When TaIr3O8 (space group R-3, rhombohedral) is calculated with TM, the density of states within about 0.4 eV of the Fermi level is 0.415 states/eV per atom.
We ran MACE-MPA-0 (machine-learned potential) on Ti2WFe3 (space group P4/mmm, tetragonal) and found that its energy of formation is -0.20 eV per atom.
We ran MS-PBEl on Ti5Ni3Pd3Al (space group Imm2) (at 12 GPa) and found that its density of states within about 0.4 eV of the Fermi level is 0.985 states/eV per atom.
When Mn3Pt2Fe3 (space group R-3m, rhombohedral) (at 3 GPa) is calculated with PBEsol+DMFT (remark: not the ground state), the largest lasting moment of a d shell in the paramagnet is 3.263 μB and the largest instantaneous moment of a d shell is 3.487 μB.
We ran HSE on Nb4Ta3Mo2 (space group P-3m1, trigonal) and found that its energy of formation is -0.04 eV per atom.
When C8H9NOS (space group P-1, triclinic) (at 1.5 GPa) is calculated with r²SCAN+D3(BJ), the volume is 8.8 Å³ per atom. In experiments on C8H9NOS (P-1) at ambient pressure, the volume is 10.35 Å³/atom (223 K, diffraction).
When PdNi2 (space group P-3m1, trigonal) ((0001) in-plane biaxial strain of +0.75%) is calculated with GGA-PBEsol, the lattice constant a is 2.617 Å, the lattice constant c is 6.124 Å, the density is 10.23 g/cm³, the mean distance to the nearest neighbour is 2.477 Å, the shortest distance from Ni to its first shell of neighbours is 2.413 Å and the longest distance from Ni to its first shell of neighbours is 2.617 Å.
When Ta2TiMoSi4 (space group Pmm2) (-1% uniaxial strain along [010]) is calculated with GGA-PBEsol, the density of states within about 0.2 eV of the Fermi level is 0.423 states/eV per atom, the energy relative to the unstrained cell is 0.867 meV/atom and the uniaxial stress, positive in tension is -1.978 GPa.
We ran r²SCAN on SrLi2Ag (space group Cmcm, orthorhombic) and found that its density is 3.290 g/cm³, its mean distance to the nearest neighbour is 2.915 Å, its lattice constant a is 4.424 Å, its lattice constant b is 11.43 Å, its lattice constant c is 8.360 Å and its mean distance from the Ag site to its 6 nearest neighbours is 2.812 Å.
When Ag2HgSiSe2Te2 (space group Pm) (-2.4% uniaxial strain along [001]) is calculated with r²SCAN, the longest distance from Si to its first shell of neighbours is 2.554 Å and the mean transverse strain is 0.874 %.
We ran GGA-PBEsol on MoRh6Ga (space group P4/mmm, tetragonal) and found that its density of states within about 0.2 eV of the Fermi level is 0.679 states/eV per atom, its shear modulus (Hill average) is 141.4 GPa, its Young's modulus (Hill average) is 361.8 GPa, its elastic constant C11 is 493.0 GPa, its elastic constant C12 is 115.8 GPa and its elastic constant C13 is 205.1 GPa.
We ran PET-OMAD-S (machine-learned potential) on SnSi6CGe6 (space group Cm, monoclinic) and found that its bulk modulus is 79 GPa.
We ran HSE06+D3(BJ) on NdSe3 (space group Cmcm) (on the lattice of NdTe3) and found that its largest spin moment on one atom is 2.855 μB.
We ran HSE on Cd3ZnHg2O6 (space group C2/c) (remark: doubtful: it includes the strain energy of another functional's geometry) and found that its energy relative to the C2/m order with 67% unlike pairs is 0.980 meV/atom.
We ran r²SCAN on Ti2W3Ni (space group C2) (at 2 GPa) and found that its longest distance from Ti to its first shell of neighbours is 3.029 Å and its change in volume is -0.918 %.
When Ge3SiC4 (space group Pm, monoclinic) is calculated with vdW-DF2, the density of states within about 0.2 eV of the Fermi level is 0.224 states/eV per atom.
We ran PBEsol+D3(BJ) on CB4Cl6O (space group R3m, rhombohedral) (strained +1.5% in shear between [0001] and [11-20]) (remark: doubtful: the result may have an error that comes from the set-up or the analysis) and found that its mean electron mass is 2.83 electron masses.
We ran GGA-PBEsol on KSeO2F (space group P2_1/m, monoclinic) and found that its hole mass (harmonic mean over directions) is 2.740 m_e.
When AlGeTaO6 (space group P4_2nm, tetragonal) is calculated with SevenNet-0 (machine-learned potential), the elastic constant C44 is 112.3 GPa, the Poisson's ratio (Hill average) is 0.271, the longitudinal speed of sound in a polycrystal is 7.322 km/s, the transverse speed of sound in a polycrystal is 4.107 km/s and the elastic Debye temperature is 625.4 K.
We ran HSE06+D3(BJ) on HfTaSe4 (space group P-3m1, trigonal) ((0001) in-plane biaxial strain of +1%) and found that its density of states within about 0.2 eV of the Fermi level is 0.326 states/eV per atom.
When Cs2CdPbO4 (space group P1, triclinic) is calculated with GGA-PBEsol (remark: doubtful), the hole mass (harmonic mean over directions) is 2.608 m_e.
We ran PET-MAD-S 1.6+D3(BJ) (machine-learned potential) on Be2Cd3SSe4 (space group Imm2) and found that its bulk modulus is 60 GPa.
When Cd3SnS3Te (space group Amm2) is calculated with GGA-PBEsol, the density of states within about 0.2 eV of the Fermi level is 0.147 states/eV per atom.
When WCo2Pt (space group I-4m2, tetragonal) (AFM, alternating (100) planes) is calculated with GGA-PBEsol, the volume is 12.5 Å³ per atom.